First-principles data

orthorhombic Tl2O2ClBr (space group Pmm2) | SevenNet-0+D3(BJ) (machine-learned potential) | VRH shear modulus G: 7.85 GPa | Young's modulus (Voigt–Reuss–Hill average): 21.27 GPa | isotropic Poisson ratio (VRH): 0.356
rhombohedral Co6NbTa6 (space group R-3m) | MACE-MPA-0 (machine-learned potential) | VRH shear modulus G: 81.79 GPa | Young's modulus (Voigt–Reuss–Hill average): 219.4 GPa | elastic constant C11: 360.2 GPa | elastic constant C12: 160.0 GPa | elastic constant C13: 167.0 GPa | elastic constant C33: 368.2 GPa
triclinic Pb2Na2KCl8 (space group P-1) | PET-MAD-S 1.6 (machine-learned potential) | VRH shear modulus G: 5.87 GPa | Young's modulus (Voigt–Reuss–Hill average): 14.74 GPa | highest Γ-point phonon frequency of the simulation cell: 201.8 cm⁻¹ | excess enthalpy over a mechanical mixture of P-1 K3Pb2Cl8 and P-1 Na3Pb2Cl8: 15.36 meV/atom | isotropic Poisson ratio (VRH): 0.255 | aggregate compressional wave velocity V_P: 2.341 km s⁻¹
orthorhombic Co4Hf6Si3Ge3 (space group Amm2) | SevenNet-0 (machine-learned potential) | VRH shear modulus G: 44.30 GPa | Young's modulus (Voigt–Reuss–Hill average): 122.0 GPa | highest Γ-point phonon frequency of the simulation cell: 380.2 cm⁻¹ | excess enthalpy over a mechanical mixture of Cmcm Hf3Co2Si3 and Cmcm Hf3Co2Ge3: -6.280 meV/atom | isotropic Poisson ratio (VRH): 0.377 | aggregate compressional wave velocity V_P: 4.583 km s⁻¹
rhombohedral Lu8O8H3F5 (space group R3m) | SevenNet-l3i5 (machine-learned potential) | VRH shear modulus G: 58.14 GPa | Young's modulus (Voigt–Reuss–Hill average): 152.3 GPa | highest Γ-point phonon frequency of the simulation cell: 1114 cm⁻¹ | excess enthalpy over a mechanical mixture of R-3m LuOF and R-3m LuOH: 38.04 meV/atom | isotropic Poisson ratio (VRH): 0.310 | aggregate compressional wave velocity V_P: 4.804 km s⁻¹
orthorhombic CuCo6Ti5 (space group Immm) | PET-OMat-S (machine-learned potential) | VRH shear modulus G: 40.53 GPa | Young's modulus (Voigt–Reuss–Hill average): 112.3 GPa | isotropic Poisson ratio (VRH): 0.385 | aggregate compressional wave velocity V_P: 5.511 km s⁻¹ | v_t (polycrystal): 2.384 km s⁻¹ | θ_D^el: 343.3 K
monoclinic GaIr2Ti8 (space group C2/m) | MACE-MPA-0 (machine-learned potential) | VRH shear modulus G: 44.65 GPa | Young's modulus (Voigt–Reuss–Hill average): 121.0 GPa | isotropic Poisson ratio (VRH): 0.355 | aggregate compressional wave velocity V_P: 4.984 km s⁻¹ | v_t (polycrystal): 2.362 km s⁻¹ | θ_D^el: 315.4 K
Ta2NiPd11Al2 (space group I4/mmm) | EAM (force field) | VRH shear modulus G: 24.59 GPa | Young's modulus (Voigt–Reuss–Hill average): 70.03 GPa | highest Γ-point phonon frequency of the simulation cell: 283.0 cm⁻¹ | excess enthalpy over a mechanical mixture of P4/mmm TaPd6Al and P4/mmm TaNi6Al: 2.353 meV/atom | isotropic Poisson ratio (VRH): 0.424 | aggregate compressional wave velocity V_P: 4.077 km s⁻¹
rhombohedral SRO (space group R-3m) | SevenNet-0 (machine-learned potential) | VRH shear modulus G: 16.03 GPa | Young's modulus (Voigt–Reuss–Hill average): 45.85 GPa | elastic constant C11: 159.1 GPa | elastic constant C12: 83.49 GPa | elastic constant C13: 83.08 GPa | elastic constant C33: 171.0 GPa [experiment: SrRuO3 (Pnma): shear modulus 60.1 GPa (sound velocities), Young's modulus 161 GPa (sound velocities)]
monoclinic Bi3SbTe2 (space group C2/c) | SevenNet-0 (machine-learned potential) (remark: doubtful: it relaxed to a cell whose proportions differ from the given one's by over 8%) | VRH shear modulus G: 14.10 GPa | Young's modulus (Voigt–Reuss–Hill average): 38.14 GPa | isotropic Poisson ratio (VRH): 0.352 | aggregate compressional wave velocity V_P: 2.752 km s⁻¹ | v_t (polycrystal): 1.314 km s⁻¹ | θ_D^el: 135.8 K
rhombohedral Zr3TeSe2 (space group R32) | PET-OMAD-S (machine-learned potential) | VRH shear modulus G: 70.27 GPa | Young's modulus (Voigt–Reuss–Hill average): 174.7 GPa | highest Γ-point phonon frequency of the simulation cell: 250.6 cm⁻¹ | excess enthalpy over a mechanical mixture of P-6m2 ZrTe and P-6m2 ZrSe: 46.38 meV/atom | isotropic Poisson ratio (VRH): 0.243 | aggregate compressional wave velocity V_P: 5.278 km s⁻¹
AgAlSiTe3Se (space group P1) | HSE | VRH shear modulus G: 17.95 GPa | Young's modulus (Voigt–Reuss–Hill average): 44.68 GPa | excess enthalpy over a mechanical mixture of I-4 AgAlSiTe4 and I-4 AgAlSiSe4: 9.186 meV/atom | isotropic Poisson ratio (VRH): 0.244 | aggregate compressional wave velocity V_P: 3.253 km s⁻¹ | v_t (polycrystal): 1.892 km s⁻¹